Calculated properties

Compound, Space group, System, Method, Remark, Result, measured
In4SbTe3S, "Cm, no. 8", -, HSE06 hybrid DFT, -, theoretical bandgap 0.00 eV, -
Cu2CdSiSe4, Ama2, on the lattice of Cu2CdSiS4, r2SCAN meta-GGA, -, mean nearest-neighbour (NN) spacing 2.284 angstrom; average distance from the Se site to its first coordination shell 2.335 angstrom, -
simple cubic P, -, -, r2SCAN meta-GGA, -, average DOS within approximately ±0.2 eV of the Fermi level 0.290 states/eV per atom; average Fermi velocity 16.57 10⁵ m/s, -
CsKGe2As2, "P3m1, no. 156", -, PET-OMat-S+D3(BJ) (machine-learned potential), -, bulk modulus B 30 GPa, -
Fe8Au, "Immm, no. 71", treated as non-magnetic, WC, doubtful: it includes the strain energy of another functional's geometry, energy relative to the ferromagnetically initialized state 76.96 meV per Fe atom, -
SiO2, P21/c, -, non-SCC DFTB (tight binding), -, cell volume per atom 15.2 Å^3/atom, SiO2 (P3121): volume = 12.56 Å³/atom (diffraction)
HfZrAg, "I4mm, no. 107", -, PET-MAD-S 1.6 (machine-learned potential), -, bulk modulus B 100 GPa, -
Rh5Ag, Cmmm, -, r2SCAN meta-GGA, -, formation enthalpy 0.19 eV atom⁻¹, -
Ir7Pd2, "P-62m, no. 189", constrained to the Ni7Pd2 lattice, PET-OMat-S (machine-learned potential), -, elastic tensor component C44 152.0 GPa; Poisson's ratio from the Hill-averaged bulk and shear moduli 0.373; isotropic aggregate VP 6.600 km s⁻¹; vt (polycrystal) 2.968 km s⁻¹; Debye temperature from elastic wave velocities 434.4 K, -
Mg2HfPb, "P4/mmm, no. 123", -, LDA (VWN), -, average DOS within approximately ±0.2 eV of the Fermi level 0.470 states/eV per atom; average Fermi velocity 5.884 10⁵ m/s, -
MgCu2SiSSe3, Cm, Cm order with 50% unlike pairs, evGW0@r²SCAN, -, theoretical bandgap 1.71 eV, -
Ba6ZrO8, Fm-3m, -, SevenNet-l3i5 (machine-learned potential), -, cell volume per atom 21.6 Å^3/atom, -